First-principles data

YSbV2O8 (I-4m2) by DFT (LDA) → hole effective mass (harmonic mean over directions) 1.320 mₑ
HfAg3S4 (P-43m) by HISS (remark: without LO-TO splitting) → maximum zone-center phonon frequency (no LO-TO splitting) 388 cm^-1
AsBi2S (R-3m) by DFT (r2SCAN) → density of electronic states g(E) within roughly 0.2 eV on either side of the Fermi level 0.478 states/eV per atom, average electron speed at the Fermi level 8.792 10⁵ m/s, c11 85.58 GPa, c12 50.08 GPa, c13 58.99 GPa, c33 112.2 GPa
WZ AsIn by DFT (LDA) → V/N 27 Å³ per atom [measured: AsIn (F-43m): volume 27.79 Å³/atom (diffraction)]
CoPt5Cu6 (P-62m) by MACE-MPA-0 (machine-learned potential) → incompressibility 184 GPa
As3Ga5InSb3 (P3m1), (0001) biaxial strain, ε∥ = +2.4%, ε⊥ = 0 by hybrid DFT (HSE06) → elastic strain energy 13.29 meV/atom, direction-averaged in-plane stress σip (positive for tension) 3.437 GPa
N3TaVZr (P-6) by hybrid DFT (HSE06) (remark: doubtful: it includes the strain energy of another functional's geometry) → formation energy -1.2 eV atom⁻¹
Cl5Fr2OW (I4mm), ε_biax = +3% in the (001) plane by DFT (r2SCAN) (remark: without LO-TO splitting) → maximum zone-center phonon frequency (no LO-TO splitting) 976 cm^-1
CsO4Rb2Re (I-4), ε_biax = +0.8% in the (001) plane by DFT (r2SCAN) → V/N 22 Å³ per atom
Ba2MgOSr (P4/mmm) by DFT (LDA) → density of electronic states g(E) within roughly 0.4 eV on either side of the Fermi level 0.809 states/eV per atom, maximum zone-centre phonon frequency ω_max of the modelled cell 230.4 cm^-1
double perovskite Ba2O6ScTa (Fm-3m) by DFT (r2SCAN) → polycrystalline shear modulus in the Voigt-Reuss-Hill approximation 102.9 GPa, polycrystalline Young's modulus (Hill) 255.3 GPa, c11 304.5 GPa, c12 93.51 GPa, c44 101.2 GPa
ZnGa2GeN4 (I-42m) by LAK → calculated band gap 2.5 eV [measured: ZnGa2GeN4 (alloy, P63mc): band gap 3.02 eV]
LaPd4Zn (Cmmm) by TM → V/N 18 Å³ per atom
Zr3TaV4Ge4 (I4mm) by DFT (r2SCAN) → formation energy -0.7 eV atom⁻¹
Ba2IrNZn (P4/mmm) by MS0 → formation energy -0.3 eV atom⁻¹
In3Al2P4Sb (Imm2), on the lattice of In3Al2P4As by DFT (r2SCAN) → average nearest-neighbor distance 2.452 Å, ⟨d⟩ from the Sb site to its 4 NNs 2.645 Å
chalcopyrite As2SnZn, pressurized to 2 GPa by B3PW91 → calculated minimum direct band gap 1.042 eV [measured: As2SnZn (I-42d) at ambient pressure: band gap 0.7 eV (polycrystal, thermal gap from Arrhenius slope of high-temperature conductivity)]
ordered GaAlTe1.5S1.5 (Cm) by MACE-MPA-0+D3(BJ) (machine-learned potential) → formation energy -0.6 eV atom⁻¹
Cl4In2KTl (P2/m), with the lattice vectors of RbTlIn2Cl4 by TASK → calculated minimum direct band gap 3.890 eV
BiInS4 (P2/c) by DFT (r2SCAN) (remark: doubtful: the gap is so narrow that the bands may be inverted) → hole effective mass (harmonic mean over directions) 0.205 mₑ
AgSe2Y (C2/m), ε_biax = -1% in the (010) plane by DFT-PBEsol → lowest zone-center optical phonon frequency (negative if imaginary) 55.41 cm^-1, average high-frequency dielectric constant 8.833, directionally averaged long-wavelength refractive index 2.972
Cd5S4Te (I-4m2) by DSH → calculated band gap 1.7 eV [measured: CdS0.8Te0.2 (alloy): optical gap 2.0 eV (film, direct allowed transition, Tauc plot)]
InGaAl2Sb4 (P-4m2) by DFT (r2SCAN) (remark: without LO-TO splitting) → maximum zone-center phonon frequency (no LO-TO splitting) 329 cm^-1
AuCoFe3Ti (R3m) by MACE-MPA-0 (machine-learned potential) → V/N 13 Å³ per atom